At the LDA level, a free-standing 2D crystal of CdCl4Mg [C2/m] (1 ML) shows a calculated band gap of 4.0 eV.

According to PBE, tetragonal ClOY has a lattice constant a of 3.909 Å, a lattice constant c of 6.759 Å, a density of 4.513 g/cm³, a mean distance to the nearest neighbour of 2.532 Å and a shortest distance between two atoms of 2.251 Å. Experiment gives it a = 3.89, c = 6.59 Å (PbFCl type).

At the AM05 level, the (010) surface of CdHg2Te3 [Imm2] (20.7 Å thick film) (remark: doubtful: it includes the strain energy of another functional's geometry) shows a surface energy of 0.2 J/m2.

At the PET-OMat-S (machine-learned potential) level, Fe3Ni5 [P2/m] shows a formation energy of 0.0 eV/atom.

According to PW91, AlAsInP [Cm] (remark: doubtful: it includes the strain energy of another functional's geometry) has an energy of mixing from Al2PAs and In2PAs in the Cm structure of 4.979 meV/atom.

According to PBE, Zn4Sn2SiGeO12 [R3] has a formation energy of -1.6 eV/atom.

According to PBE, an oxygen-for-nitrogen substitution in CMoNNb [R3m] (doped with 25% oxygen) has a lattice constant a of 3.136 Å, a lattice constant c of 15.54 Å, a mean distance from the doped site to its 6 nearest neighbours of 2.368 Å and a change in volume per atom of 1.512 %.

At the PBE level, CaCuP [P63/mmc] (remark: doubtful) shows a density of states within about 0.4 eV of the Fermi level of 0.120 states/eV per atom.

At the PBE+D3(BJ) level, a free-standing 2D crystal of alpha-GaGeTe (1 ML) shows a formation energy of -0.2 eV/atom.

According to r2SCAN, a cadmium-for-indium substitution in AsGaIn2Sb2 [Imm2] (doped with 10% cadmium) has a lattice constant a of 4.377 Å, a lattice constant b of 13.32 Å, a lattice constant c of 6.281 Å, a mean distance from the doped site to its 4 nearest neighbours of 2.745 Å and a change in volume per atom of -0.705 %.

According to MACE-MPA-0+D3(BJ) (machine-learned potential), a neutral vacant tungsten site (site 2 of 2) in MoS8W3 [Imm2] (24-atom cell, chemical potentials of the pure elements) has a formation energy of 4.8 eV.

According to PBEsol, Pb substituting for In in a sheet of InTe (25% Pb) has a height between the outermost atoms of 5.899 Å, a mean distance from the doped site to its 4 nearest neighbours of 2.990 Å and a change in area per atom of 2.688 %.

At the PBEsol level, the (11-20) surface of Al2CaPbSi [P3m1] (4.3 Å thick film) (remark: doubtful: it includes the strain energy of another functional's geometry) shows a surface energy of 0.7 J/m2.

At the LDA level, ClCsFH [Ima2] shows a calculated widest gap near the Fermi level of 4.839 eV and a calculated gap between filled and empty levels of 4.839 eV.

According to PBEsol, the (001) surface of cubic NZr (6.8 Å thick film) has a calculated band gap of 0.0 eV. Experiment gives bulk NZr (NaCl type, Fm-3m) a band gap of 0 eV (a metal, no gap).

At the HSE06@PBE level, the (110) surface of Br2Cs2I4Sn [Imm2] (6.9 Å thick film) shows a calculated band gap of 1.7 eV. In the lab, Br2Cs2I4Sn (alloy, Fm-3m) shows a band gap of 1.4 eV (film, from diffuse reflectance spectra).